Computed values

1. silver gold nitride AgAu2N (P4/mmm), -1% biaxial strain in the (001) plane: PBEsol lattice parameter c 4.359 Å, crystallographic density Dx 11.44 g cm⁻³, average distance from each atom to its closest neighbor 2.099 Å, longest N bond length in the first coordination shell 2.180 Å, lattice strain perpendicular to the (001) planes 0.643 %
2. CFeO2Sr (P4/mmm), +1.2% biaxial strain in the (100) plane: PBEsol lattice parameter c 3.660 Å, crystallographic density Dx 5.338 g cm⁻³, average distance from each atom to its closest neighbor 2.069 Å, minimum first-shell distance around Sr 2.692 Å, longest Sr bond length in the first coordination shell 2.823 Å, lattice strain perpendicular to the (100) planes -0.995 %
3. defect chalcopyrite Al2HgSe4, -3% biaxial strain in the (110) plane: PBEsol lattice parameter c 10.46 Å, crystallographic density Dx 5.546 g cm⁻³, average distance from each atom to its closest neighbor 2.424 Å, minimum first-shell distance around Se 2.383 Å, longest Se bond length in the first coordination shell 2.650 Å, lattice strain perpendicular to the (110) planes 2.333 % [lab value: Al2HgSe4 (spinel, Fd-3m): density 6.06 g/cm³ (metastable high-pressure phase, X-ray density); unstrained Al2HgSe4 (I-4): c = 10.74 Å]
4. lanthanum copper oxyselenide (P4/nmm), -1% uniaxial strain along [100]: PBEsol lattice parameter c 8.690 Å, crystallographic density Dx 7.109 g cm⁻³, average distance from each atom to its closest neighbor 2.411 Å, minimum first-shell distance around Cu 2.476 Å, longest Cu bond length in the first coordination shell 2.487 Å, mean lateral strain ε_lat 0.321 % [lab value: unstrained LaCuOSe (P4/nmm): a = 4.067, c = 8.801 Å]
5. HfZrGe2O8 (I-4), +1% biaxial strain in the (100) plane: PBE lattice parameter c 10.76 Å, crystallographic density Dx 6.932 g cm⁻³, average distance from each atom to its closest neighbor 1.864 Å, minimum first-shell distance around Ge 1.806 Å, longest Ge bond length in the first coordination shell 1.811 Å, lattice strain perpendicular to the (100) planes -0.779 %
6. O2PbSTi (Pmm2): PBEsol (remark: doubtful) lattice parameter c 4.358 Å
7. NbMoRu2 (P4/mmm), +1.5% biaxial strain in the (100) plane: PBEsol lattice parameter c 7.490 Å, crystallographic density Dx 10.71 g cm⁻³, average distance from each atom to its closest neighbor 2.714 Å, minimum first-shell distance around Ru 2.685 Å, longest Ru bond length in the first coordination shell 2.886 Å, lattice strain perpendicular to the (100) planes -1.364 %
8. Ta2V3CN4 (P3m1), -2.4% biaxial strain in the (10-10) plane: PBE lattice parameter c 13.41 Å, crystallographic density Dx 10.26 g cm⁻³, average distance from each atom to its closest neighbor 2.087 Å, minimum first-shell distance around V 2.052 Å, longest V bond length in the first coordination shell 2.133 Å, lattice strain perpendicular to the (10-10) planes 1.403 %
9. ordered Sn0.75Ge0.25Te (R3m), +1.2% biaxial strain in the (10-10) plane: PBEsol lattice parameter c 10.96 Å, crystallographic density Dx 6.415 g cm⁻³, average distance from each atom to its closest neighbor 2.954 Å, minimum first-shell distance around Te 2.855 Å, longest Te bond length in the first coordination shell 3.409 Å, lattice strain perpendicular to the (10-10) planes -1.022 %
10. AsLu2O8P (I-4m2), -1.6% biaxial strain in the (100) plane: PBEsol lattice parameter c 5.957 Å, crystallographic density Dx 7.003 g cm⁻³, average distance from each atom to its closest neighbor 1.713 Å, minimum first-shell distance around Lu 2.140 Å, longest Lu bond length in the first coordination shell 2.355 Å, lattice strain perpendicular to the (100) planes 0.882 %
11. As3In4N (R3m), +2.4% biaxial strain in the (10-10) plane: LDA lattice parameter c 41.28 Å, crystallographic density Dx 5.881 g cm⁻³, average distance from each atom to its closest neighbor 2.436 Å, minimum first-shell distance around N 2.153 Å, longest N bond length in the first coordination shell 2.446 Å, lattice strain perpendicular to the (10-10) planes -2.209 %
12. Ti5CoSb2 (I4/mcm), -1.5% biaxial strain in the (100) plane: PBE lattice parameter c 4.991 Å, crystallographic density Dx 6.579 g cm⁻³, average distance from each atom to its closest neighbor 2.586 Å, minimum first-shell distance around Co 2.495 Å, longest Co bond length in the first coordination shell 2.564 Å, lattice strain perpendicular to the (100) planes 1.246 %
13. ordered In0.5Al1.5O3 (R3), -0.75% biaxial strain in the (10-10) plane: PBEsol lattice parameter c 13.24 Å, crystallographic density Dx 5.132 g cm⁻³, average distance from each atom to its closest neighbor 1.896 Å, minimum first-shell distance around In 2.055 Å, longest In bond length in the first coordination shell 2.288 Å, lattice strain perpendicular to the (10-10) planes 0.522 %
14. ordered PbS0.2Te0.8 (I4/mmm), +3% uniaxial strain along [100]: PBE lattice parameter c 32.20 Å, crystallographic density Dx 7.666 g cm⁻³, average distance from each atom to its closest neighbor 3.150 Å, minimum first-shell distance around S 2.973 Å, longest S bond length in the first coordination shell 3.260 Å, mean lateral strain ε_lat -0.882 %
15. yttrium scandium aluminum nitride Y2ScAlN4 (R-3m), +1.5% biaxial strain in the (10-10) plane: PBE lattice parameter c 32.25 Å, crystallographic density Dx 5.041 g cm⁻³, average distance from each atom to its closest neighbor 2.250 Å, minimum first-shell distance around Al 2.139 Å, longest Al bond length in the first coordination shell 2.254 Å, lattice strain perpendicular to the (10-10) planes -1.047 %
16. AsB2N (P-6m2): rev-vdW-DF2 (remark: doubtful) lattice parameter c 6.715 Å
17. rubidium lanthanum iridium oxide RbLaIrO4 (I4mm), +2% biaxial strain in the (100) plane: PBE lattice parameter c 13.08 Å, crystallographic density Dx 7.723 g cm⁻³, average distance from each atom to its closest neighbor 2.166 Å, minimum first-shell distance around Rb 2.642 Å, longest Rb bond length in the first coordination shell 2.955 Å, lattice strain perpendicular to the (100) planes -2.339 %
18. As2MnO6 (P-31m), -2.4% uniaxial strain along [11-20]: PBE lattice parameter c 4.765 Å, crystallographic density Dx 5.148 g cm⁻³, average distance from each atom to its closest neighbor 1.891 Å, minimum first-shell distance around As 1.847 Å, longest As bond length in the first coordination shell 1.872 Å, mean lateral strain ε_lat 0.771 % [lab value: unstrained As2MnO6 (P-31m): a = 4.796, c = 4.692 Å (neutron powder diffraction)]
19. gallium aluminum antimonide Ga2AlSb3 (P3m1), -1% biaxial strain in the (10-10) plane: PBEsol lattice parameter c 21.14 Å, crystallographic density Dx 5.197 g cm⁻³, average distance from each atom to its closest neighbor 2.635 Å, minimum first-shell distance around Sb 2.633 Å, longest Sb bond length in the first coordination shell 2.656 Å, lattice strain perpendicular to the (10-10) planes 0.616 %
20. ScTlS2 (P63/mmc), -1.2% biaxial strain in the (10-10) plane: PBE lattice parameter c 14.83 Å, crystallographic density Dx 5.621 g cm⁻³, average distance from each atom to its closest neighbor 2.743 Å, minimum first-shell distance around Tl 3.173 Å, longest Tl bond length in the first coordination shell 3.185 Å, lattice strain perpendicular to the (10-10) planes 0.812 % [lab value: unstrained ScTlS2 (P63/mmc): a = 3.761, c = 14.942 Å (powder)]
21. indium vanadate (I41/a), +1.5% uniaxial strain along [110]: PBEsol lattice parameter c 10.86 Å, crystallographic density Dx 5.813 g cm⁻³, average distance from each atom to its closest neighbor 1.816 Å, minimum first-shell distance around V 1.726 Å, longest V bond length in the first coordination shell 1.743 Å, mean lateral strain ε_lat -0.659 % [lab value: unstrained InVO4 (phase not stated): density 4.61 g/cm³ (crystalline phase)]
22. HfZr2V2N5 (R-3m), +1.5% biaxial strain in the (11-20) plane: PBEsol lattice parameter c 37.67 Å, crystallographic density Dx 8.357 g cm⁻³, average distance from each atom to its closest neighbor 2.160 Å, minimum first-shell distance around V 2.091 Å, longest V bond length in the first coordination shell 2.203 Å, lattice strain perpendicular to the (11-20) planes -1.117 %
23. TiTaCo6 (P4/mmm), +3.6% uniaxial strain along [100]: LDA lattice parameter c 6.949 Å, crystallographic density Dx 10.91 g cm⁻³, average distance from each atom to its closest neighbor 2.449 Å, minimum first-shell distance around Ti 2.435 Å, longest Ti bond length in the first coordination shell 2.527 Å, mean lateral strain ε_lat -1.185 %
24. cobalt monogermanide (R-3m), -0.5% biaxial strain in the (11-20) plane: PBEsol lattice parameter c 10.91 Å, crystallographic density Dx 8.893 g cm⁻³, average distance from each atom to its closest neighbor 2.425 Å, minimum first-shell distance around Ge 2.425 Å, longest Ge bond length in the first coordination shell 2.434 Å, lattice strain perpendicular to the (11-20) planes 0.618 % [lab value: unstrained CoGe (Ni3Sn4 type, C2/m): density 8.24 g/cm³ (pycnometric)]